Computed values

crystal & symmetry & case & method & volume [Å³/atom] & measured \\
\hline
NbTiMo4 & Cmm2 & - & r2SCAN+D3(BJ)-ATM+SOC & 15.9 & - \\
Hf3Ru2Cu & P4/mmm & - & r2SCAN+rVV10 & 16.7 & - \\
LaRh2Si2N & I4/mmm & - & r2SCAN+SOC & 15.9 & - \\
silver thioaluminate & P3m1 & biaxial ε_∥ = -1.5%, (0001) plane & PBEsol & 17.5 & unstrained AgAlS2 (P3m1): volume 18.14 Å³/atom (diffraction) \\